* AuCu$_8$, slab cut parallel to the (101) plane, slab thickness ca. 10 Å, Miller indices {311} in the underlying cubic lattice, Ag substitution at the outermost Cu positions: DFT-r2SCAN electronic density of states near the Fermi level (within about 0.2 eV) 0.285 states/eV per atom
* Mo$_6$VW$_5$(001) surface (Immm, #71), slab thickness = 13.3 Å: r2SCAN+SOC electronic density of states near the Fermi level (within about 0.2 eV) 0.606 states/eV per atom
* Au$_3$Ga$_2$Y(110) surface (C2/m, #12), slab thickness = 8.5 Å: DFT-r2SCAN electronic density of states near the Fermi level (within about 0.2 eV) 0.434 states/eV per atom
* TiPd (P4/mmm), (110) surface, 21.7 Å film: DFT-HSE06 electronic density of states near the Fermi level (within about 0.2 eV) 0.980 states/eV per atom
* Al$_3$PtRu$_2$ (P4/mmm, #123): r2SCAN+SOC electronic density of states near the Fermi level (within about 0.2 eV) 0.420 states/eV per atom
* Ir$_3$Rh, slab cut parallel to the (111) plane, ≈9 Å thick, Rh → Zr substitution at the outermost Rh sites: TM (remark: doubtful) electronic density of states near the Fermi level (within about 0.2 eV) 0.899 states/eV per atom
* AlMgNiRu(110) surface (F-43m, #216), slab thickness = 12.6 Å: optB88-vdW (remark: doubtful) electronic density of states near the Fermi level (within about 0.2 eV) 0.644 states/eV per atom
* GaRhZn$_2$(0001) surface (P6$_3$/mmc, #194), slab thickness = 4.0 Å: HSE12s (remark: doubtful) electronic density of states near the Fermi level (within about 0.2 eV) 0.471 states/eV per atom
* Pd3S2 (R32): DFT-PBEsol electronic density of states near the Fermi level (within about 0.2 eV) 0.343 states/eV per atom
* rock-salt NpS: DFT-r2SCAN electronic density of states near the Fermi level (within about 0.2 eV) 1.776 states/eV per atom, average v$_F$ 1.731 10⁵ m/s, DOS spin polarization near E$_F$ 68.09 %, maximum local spin moment 3.871 μB; vs measured: ordered moment 0.9 μB (for Np)
* Sc6GeTe5 (C2/m), (010) surface, 12.2 Å film: DFT-r2SCAN electronic density of states near the Fermi level (within about 0.2 eV) 0.700 states/eV per atom
* bcc Fe (Im-3m): PBEsol+SOC electronic density of states near the Fermi level (within about 0.2 eV) 0.949 states/eV per atom, maximum local spin moment 2.069 μB, maximum absolute site-resolved orbital moment m$_{orb}$ 0.044 μB; vs measured: ordered moment 2.2 μB (bcc, for Fe, 0 K, neutron diffraction)
* CoNiCu4 (P3m1), (11-20) surface, 6.2 Å film: DFT-HSE06 electronic density of states near the Fermi level (within about 0.2 eV) 0.201 states/eV per atom, DOS spin polarization near E$_F$ -9.09 %, maximum local spin moment 2.249 μB
* Al$_3$CrLa$_2$(10-10) surface (P6$_3$/mmc, #194), slab thickness = 4.9 Å: DFT-HSE06 electronic density of states near the Fermi level (within about 0.2 eV) 0.630 states/eV per atom, DOS spin polarization near E$_F$ -0.79 %, maximum local spin moment 3.909 μB
* As$_2$BaMgSn (Cmc2$_1$, #36): WC electronic density of states near the Fermi level (within about 0.2 eV) 0.094 states/eV per atom
* Ni$_2$RhZn$_3$ (P4/mmm, #123): AM05 electronic density of states near the Fermi level (within about 0.2 eV) 0.350 states/eV per atom
* MnTa$_3$(110) surface (P4/mmm, #123), slab thickness = 6.6 Å: DFT-HSE06 electronic density of states near the Fermi level (within about 0.2 eV) 0.992 states/eV per atom
* MoTaW(100) surface (I4mm, #107), slab thickness = 12.7 Å: MS-PBEl electronic density of states near the Fermi level (within about 0.2 eV) 0.783 states/eV per atom
* TiCoAl4, (010) film, about 10 Å thick (on the ordered crystal's own axes): DFT-r2SCAN electronic density of states near the Fermi level (within about 0.2 eV) 0.623 states/eV per atom
* CuInSn (P42/mmc), (101) surface, 14.6 Å film: DFT-HSE06 (remark: doubtful) electronic density of states near the Fermi level (within about 0.2 eV) 0.316 states/eV per atom
* AlAu$_2$(100) surface (Pnma, #62), slab thickness = 13.6 Å: DFT-r2SCAN (remark: doubtful) electronic density of states near the Fermi level (within about 0.2 eV) 0.255 states/eV per atom
* CuNbPtRh (I-4m2, #119): vdW-DF3-opt1 electronic density of states near the Fermi level (within about 0.2 eV) 0.426 states/eV per atom, average v$_F$ 5.575 10⁵ m/s
* La2PdAs (Cmcm), (001) surface, 6.5 Å film: DFT-HSE06 electronic density of states near the Fermi level (within about 0.2 eV) 0.610 states/eV per atom
* AsBaGePd$_2$ (I4/mmm, #139): DFT-PBEsol (remark: doubtful) electronic density of states near the Fermi level (within about 0.2 eV) 0.399 states/eV per atom